Q: What does a hybrid's calculation of manganese's light (HSE06 ΔSCF on r2SCAN+U's structure, scaled to measurement) give for orthorhombic CdMg2SeS2 in Cmc21?
A: The Mn²⁺ emission energy is 2.235 eV.